{"compound": "HfTaS2Te2", "space_group": "P2/m", "system": "ultrathin sheet, 2-layer slab", "method": "r2SCAN+rVV10", "electronic DOS in a window of about ±0.2 eV centered on the Fermi energy [states/eV per atom]": 0.496}
{"compound": "TaNbCN", "space_group": "P3m1", "system": "O(N), dopant: O, 25%", "method": "r²SCAN", "electronic DOS in a window of about ±0.4 eV centered on the Fermi energy [states/eV per atom]": 0.431}
{"compound": "calcite-type GaBO3", "space_group": "R-3c", "method": "r²SCAN", "unit cell dimension a [Å]": 4.574, "cell length c [Å]": 14.21, "experiment": "a = 4.571, c = 14.192 Å (single crystal, 293 K, single-crystal X-ray diffraction)"}
{"compound": "ordered CsZn0.5Cd0.5Cl1.5Br1.5", "space_group": "P3m1", "method": "GGA-PBE", "mean atomic volume [Å^3/atom]": 33.8}
{"compound": "orthorhombic BaI2", "space_group": "Pnma", "system": "Se(I) (3-fold site), dopant: Se, 6.25%", "method": "HSE06@PBE", "calculated largest spacing between adjacent energy levels near the Fermi level [eV]": 2.183, "calculated energy gap between occupied and unoccupied states [eV]": 1.772, "cell spin magnetic moment [Bohr magnetons]": 1, "largest atomic spin magnetic moment [Bohr magnetons]": 0.296}
{"compound": "GaBi", "space_group": "P4/nmm", "system": "(100) surface, 11.7 Å film", "method": "GGA-PBEsol", "remark": "doubtful: it includes the strain energy of another functional's geometry", "surface formation energy [J/m²]": 0.55}
{"compound": "BaSrTi2O6", "space_group": "P4mm", "system": "neutral O vacancy (site 1 of 4), 30-atom cell", "method": "r²SCAN", "remark": "doubtful: the moment doesn't fit the electron count, so bands are partly filled on this k-mesh", "cell spin magnetic moment [Bohr magnetons]": 1.707, "largest atomic spin magnetic moment [Bohr magnetons]": 0.213}
{"compound": "InGa2Al3As4P2", "space_group": "P1", "method": "HSEsol", "remark": "doubtful: it includes the strain energy of another functional's geometry", "energy of mixing ΔE_mix (reference states: InGa2Al3As6 and InGa2Al3P6, both in space group P1) [meV/atom]": 8.410}
{"compound": "ordered Sn0.5Ge0.5O2", "space_group": "Cmmm", "system": "Bi(Ge), site fraction 1/4", "method": "rSCAN", "calculated largest spacing between adjacent energy levels near the Fermi level [eV]": 0.679, "calculated energy gap between occupied and unoccupied states [eV]": 0.000}
{"compound": "Cd4Mg2S5Te", "space_group": "P3m1", "system": "neutral Cd-on-Te antisite, 48-atom cell, from the pure elements", "method": "GGA-PBE", "formation energy E_f [eV]": 2.94}
{"compound": "SiO2", "space_group": "R32", "system": "Bi(Si), site fraction 1/9", "method": "PBE+D3(BJ)", "remark": "doubtful: it includes the strain energy of another functional's geometry", "substitution energy [eV]": 7.02}
{"compound": "ordered ZnSe0.5Te0.5", "space_group": "R3m", "system": "Cl(Se), site fraction 1/7", "method": "LDA", "remark": "doubtful: it includes the strain energy of another functional's geometry", "substitution energy [eV]": 0.84}